| formula | symmetry | system | theory | remark | result | measured |
|---|---|---|---|---|---|---|
| ordered Bi2Te0.25Se0.75 | P3m1 | indium incorporated on the bismuth sublattice (site 6 of 8), site fraction 1/32 | PET-OMat-S (machine-learned potential) | doubtful: it includes the strain energy of another functional's geometry | substitution energy 0.70 eV | - |
| corundum (Al2O3) | - | - | HSEsol | - | calculated band gap 7.63 eV | band gap 8.8 eV |
| NbMoAl10 intermetallic | R-3 | gallium incorporated on the aluminum sublattice (next to 9 Al and 3 Mo), site fraction 1/40 | r²SCAN | - | density of states within about 0.4 eV of the Fermi level 0.207 states/eV per atom | - |
| CdHgZn2S4 (cadmium mercury zinc sulfide) | P3m1 | neutral cadmium-on-mercury antisite, simulation box of 32 atoms | PBEsol | - | mean outward shift of the defect site's first shell of neighbours -0.024 Å; largest shift of a host atom 0.044 Å | - |
| HfZrCN | P3m1 | neutral carbon-on-nitrogen antisite, 36-atom supercell, elemental reference states | MACE-MPA-0 (machine-learned potential) | - | formation energy 1.84 eV | - |
| In2GaP2Sb(11-20) surface | P3m1 | thickness t = 6.4 Å | PBE | - | mean distance to the nearest neighbour 2.538 Å; distance between the film's outermost nuclei 5.314 Å; shortest distance between two atoms 2.395 Å | - |
| WSSe | P-3m1 | - | r2SCAN+D3(BJ) | - | lattice constant a 3.233 Å; lattice constant c 12.75 Å | - |
| YScIn2N4 (yttrium scandium indium nitride) | Pmm2 | - | PBEsol | - | mean electronic relative permittivity 9.335; long-wavelength refractive index (mean over directions) 3.055 | - |